Simulation summary

Calculations on NaTl2LaF6 (C2/c) with r2SCAN+rVV10 yield a bulk elastic modulus of 33 GPa.
With r2SCAN+U, we obtain for VP<sub>2</sub>O<sub>7</sub> (C2) (element: Li) an average binding energy E<sub>b</sub> of Li in the voids of the host lattice of 3.92 eV/atom, an average Li insertion potential vs. Li metal of 3.92 V, a volume expansion upon Li insertion of 4.5 %, a number of Li atoms inserted per formula unit of 1 and an E<sub>hull</sub> of the Li-filled phase (that phase excluded from the hull) of 8 meV per atom.
Calculations on TbAu2Pb5 (Amm2) with r2SCAN yield a mean atomic volume of 28.6 Å³/atom.
With r2SCAN, we obtain for Cs<sub>3</sub>Cl<sub>3</sub>F<sub>4</sub> (I4/mcm) a calculated band gap E<sub>g</sub> of 3.68 eV.
With r2SCAN, we obtain for Fe<sub>4</sub>BeB (P4/nbm) a crystallographic density D<sub>x</sub> of 6.95 g/cm3, a decomposition energy ΔE<sub>d</sub> (compound minus competing phases) of 4 meV per atom, a cohesive energy of 4.95 eV/atom and a total DOS at the Fermi energy of 0.46 per eV per atom.
With r2SCAN, we obtain for BeFeN2 (I-42d) a mean atomic volume of 8.8 Å³/atom.
Calculations on inverse Heusler Mn<sub>2</sub>CoSi (F-43m) with r2SCAN yield a maximum on-site magnetic moment of 3.08 μ_B, a volume magnetization μ<sub>0M</sub> of 0.78 T and an abs(P(E<sub>F</sub>)) of 100 %.
Calculations on double perovskite strontium aluminum tantalate (Fm-3m) with HSE06 yield a calculated direct gap E<sub>g</sub>^dir of 5.22 eV.
With r2SCAN, we obtain for Na2MnCoP2 (P4/nmm) a mean atomic volume of 17.1 Å³/atom.
Calculations on calcite LuBO3 (R-3c) with PBE0 yield a mean atomic volume of 11.4 Å³/atom. Experiment gives it a volume of 11.31 Å³/atom (diffraction).
With r2SCAN+rVV10, we obtain for Heusler Ni2MnSn (Fm-3m) a total magnetic moment per atom of 1.10 Bohr magnetons per atom. Experiment gives it a saturation moment per atom of 1.002 μB (low-temperature magnetization).
Calculations on PCl4 (P-421m) with r2SCAN+D4 yield an E<sub>form</sub> of -0.79 eV/atom.
Calculations on CuNi4O8 (R-3m) (metal: Li, role: cathode) with r2SCAN+U yield an average voltage vs. Li down to 1.5 V of 2.32 V, a Li storage capacity down to 1.5 V of 1006 mAh/g and a ΔV/V (Li half-cell, discharged to 1.5 V) of 84 %.
With r2SCAN, we obtain for iron(III) selenide (C2/m) an E<sub>form</sub> of -0.32 eV/atom.
Calculations on LuO<sub>2</sub>H (P6<sub>3</sub>/mmc) with PBE yield a mean atomic volume of 11.7 Å³/atom.
Calculations on CrOF (P3m1) with r2SCAN+rVV10 yield a mean atomic volume of 11.2 Å³/atom.
Calculations on LaCo<sub>2</sub>Zn<sub>2</sub> (I4/mmm) with PBE yield a maximum on-site magnetic moment of 0.82 μ_B, a volume magnetization μ<sub>0M</sub> of 0.00 T, an abs(P(E<sub>F</sub>)) of 0.0 % and a FM stabilisation energy against the most favourable competing order of -12 meV per magnetic atom.
With r2SCAN+rVV10, we obtain for Ac<sub>3</sub>BiTe<sub>6</sub> (R-3c) a mean atomic volume of 36.3 Å³/atom.
With r2SCAN+U, we obtain for K5Co2F12 (C2/m) an E<sub>form</sub> of -2.62 eV/atom.
Calculations on K<sub>3</sub>Cr<sub>4</sub>F<sub>12</sub> (Pm) with r2SCAN+U yield a total magnetic moment per atom of 0.79 Bohr magnetons per atom.
With HSE06, we obtain for beryllium tungstate (F-43m) a calculated band gap E<sub>g</sub> of 6.31 eV.
Calculations on cesium periodate (I4<sub>1</sub>/amd) with r2SCAN yield an E<sub>form</sub> of -0.71 eV/atom.
With an optimally tuned hybrid (PBE-based), we obtain for Ba<sub>2</sub>CaPoO<sub>6</sub> (C2/m) an optimally tuned short-range exact-exchange fraction of 22.0 % and a Wannier spread Ω of the orbital used for tuning of 1.78 Å².
Calculations on barium zirconium selenide (Cmcm) with r2SCAN+rVV10 yield an E<sub>form</sub> of -1.93 eV/atom.